Computed values

formula & space group & system & measured & method & result \\
\hline
Si2N2O & Cmc21 & - & volume 11.76 Å³/atom (diffraction) & GGA-PBEsol & average volume per atom 12.0 A^3/atom \\
FePtNi6 & Cmcm & +1.5% biaxial strain in the (010) plane & - & GGA-PBEsol & unit-cell parameter a 7.210 Å; b 9.918 Å; c-axis lattice parameter 5.096 Å; calculated density 10.99 g/cm3; mean NN distance 2.462 Å; minimum first-shell distance around Fe 2.420 Å \\